First-principles data

barium tin titanium oxide BaSnTi2O6 (No. 99), F substituting for O (F_{O}) (site 4 of 4), 1 out of 24 by GGA-PBEsol => cell parameter a 3.939 Å, c lattice constant 7.912 Å, ⟨d_NN⟩ at the dopant site 2.044 Å, ΔV/V (per-atom volumes) -3.560 %
magnesium beryllium carbide Mg7BeC16 (No. 71), far configuration by AM05 (remark: doubtful: it includes the strain energy of another functional's geometry) => pairwise interaction energy ΔE_int (positive = repulsive) 1.437 eV
SmCoGe, (100) film, about 11 Å thick, with Pb for the outermost Ge by GGA-PBEsol (remark: doubtful) => average nearest-neighbor distance 2.503 Å, thickness d from the bottommost to the topmost atom 10.95 Å, substituent–host NN distance in the slab 2.617 Å
scandium niobium oxide ScNbO4 (No. 30), Hf substituting for Nb (Hf_{Nb}), 1 out of 4 by r²SCAN => cell parameter a 5.141 Å, lattice parameter b 4.848 Å, c lattice constant 5.699 Å, ⟨d⟩ from the doped site to its 4 NNs 2.030 Å, ΔV/V (per-atom volumes) 1.344 %
TiW2Al5 (P4/mmm), neutral Al-on-Ti antisite, 32-atom cell by r²SCAN => N(E) within ~0.4 eV of E_F 0.520 states/eV per atom
tin sulfide SnS (No. 36), 2D sheet, 5-layer by DFT-LDA => CBM depth below vacuum 3.81 eV; vs experiment: SnS (Pnma): electron affinity = 3.65 eV (single crystal, 300 K, XPS and IPES)
α-Fe2O3, (11-20) slab, 4.7 Å thin film by HSE => ionization energy 6.20 eV; vs experiment: Fe2O3 (hematite (alpha, corundum type), R-3c): ionisation energy = 6.6 eV (film, photoelectron spectroscopy)
vanadium palladium silver sulfide V2PdAgS4 (No. 164), (11-20) slab, 4.7 Å thin film by GGA-PBEsol => electron work function 4.85 eV
tavorite NiLiSO4F, neutral S-on-Ni antisite (S_{Ni}) (site 1 of 2), 32 atoms per supercell by GGA-PBEsol => net magnetic moment of the simulation cell (spin only) 0.000 μB, maximum site-projected spin moment 1.605 μB
strontium gold silver germanide SrAu2AgGe, thin (010)-oriented layer, approximately 9 Å in thickness, {100}-oriented in the parent tetragonal frame, lead in place of the outermost germanium by HSE => electron work function 3.45 eV
Ti4CrAlC2 (P-6m2), (11-20) surface, 4.5 Å film by GGA-PBEsol => electron work function 3.62 eV
barium strontium lead telluride BaSr7Pb2Te10 (No. 38) by r²SCAN => atomic volume 37.9 A^3/atom